rutile modification of TiO₂, (110) film strained 50% of the way to the lattice of RuO2, space group Cmm2, the ideal rutile cell's axes a ≤ b by r²SCAN+rVV10 (remark: not checked against measurements) => lattice constant a 4.537 Å, lattice constant b 4.537 Å, lattice constant c 3.028 Å, volume per formula unit 31.17 Å³, largest deviation of a cell angle from 90° 0.3 degrees
Mg and Ta co-doped wurtzite GaN (33.3% and 16.7% of cation sites, respectively), relaxed lattice parameters and positions (zero stress), one Ga₂₄Mg₁₆Ta₈N₄₈ SQS, no configurational averaging by DFT-LDA (remark: not checked against measurements) => lattice constant a 3.276 Å, lattice constant c 5.143 Å
layered hexagonal (held flat) Al0.67Sc0.33N with Be on 8.33% of the cation sites and O on 8.33% of the anion sites, stress-free, one quasi-random Al28Sc16Be4N44O4 cell by GGA-PBEsol (remark: not checked against measurements) => lattice constant a 3.393 Å, lattice constant c 4.310 Å
hexagonal ZrP [P6₃/mmc] by r²SCAN => lattice constant a 3.710 Å, lattice constant c 12.562 Å; vs experiment: a = 3.677, c = 12.52 Å (β, hexagonal TiP type, X-ray powder diffraction)
rutile TiO₂ with 4 Ti replaced by Ga and 4 by Ta in a supercell of 8 formula units, zero-stress geometry in P4̄21m, lowest-energy atomic arrangement found, directions of the perfect rutile cell, taking a ≤ b by r²SCAN+rVV10 (remark: not checked against measurements) => lattice constant a 4.625 Å, lattice constant b 4.625 Å, lattice constant c 3.030 Å, volume per formula unit 32.40 Å³
Be-substituted anatase TiO₂ with 1 Be on the Ti sublattice and 1 vacancy on the O sublattice per 8 f.u., most stable configuration found, fully relaxed cell, P1 symmetry, ideal anatase axes with a ≤ b by DFT-LDA (remark: not checked against measurements) => lattice constant a 3.676 Å, lattice constant b 3.761 Å, lattice constant c 9.485 Å, volume per formula unit 32.75 Å³, largest deviation of a cell angle from 90° 2.6 degrees
Ge-substituted anatase TiO₂ (5 Ge on Ti sites per 8 formula units), single SQS, zero stress, space group P2, ideal anatase axes with a ≤ b by r²SCAN+rVV10 (remark: not checked against measurements) => lattice constant a 3.724 Å, lattice constant b 3.724 Å, lattice constant c 9.286 Å, volume per formula unit 32.20 Å³, largest deviation of a cell angle from 90° 0.1 degrees
Si-substituted Pca2₁ Hf₀.₅Zr₀.₅O₂, 6.25% of cation sites, (111) film, equibiaxial strain -2%, one SQS realization, cell contents Hf₁₅Zr₁₅Si₂O₆₄ by r²SCAN+rVV10 (remark: not checked against measurements) => lattice constant a 5.262 Å, lattice constant b 4.975 Å, lattice constant c 5.011 Å
rock salt ZnO with Be on 4.17% of the cation sites, stress-free, one quasi-random Zn46Be2O48 cell by r²SCAN (remark: not checked against measurements) => lattice constant a 4.263 Å
PtLa [Cmcm] by RPBE => lattice constant a 4.0332 Å, lattice constant b 11.2927 Å, lattice constant c 4.6159 Å; vs experiment: a = 3.974, b = 11.037, c = 4.558 Å (on the paper's own axes)
Pca2_1 ZrO₂:Sn with 6.25% Sn on the cation sublattice and 1.56% uncompensated O vacancies on the O sublattice, relaxed lattice parameters and positions (zero stress), one Zr₃₀Sn₂O₆₃ SQS, no configurational averaging by r²SCAN+rVV10 (remark: not checked against measurements) => lattice constant a 5.284 Å, lattice constant b 5.051 Å, lattice constant c 5.093 Å
rutile TiO₂ supercell (16 formula units) containing 2 interstitial H plus 1 Mg substituting for Ti, zero-stress geometry in P1̄, lowest-energy atomic arrangement found, directions of the perfect rutile cell, taking a ≤ b by r²SCAN+rVV10 (remark: not checked against measurements; the rutile cell can't hold a distortion that may lower it) => lattice constant a 4.547 Å, lattice constant b 4.672 Å, lattice constant c 2.956 Å, volume per formula unit 31.40 Å³, largest deviation of a cell angle from 90° 0.5 degrees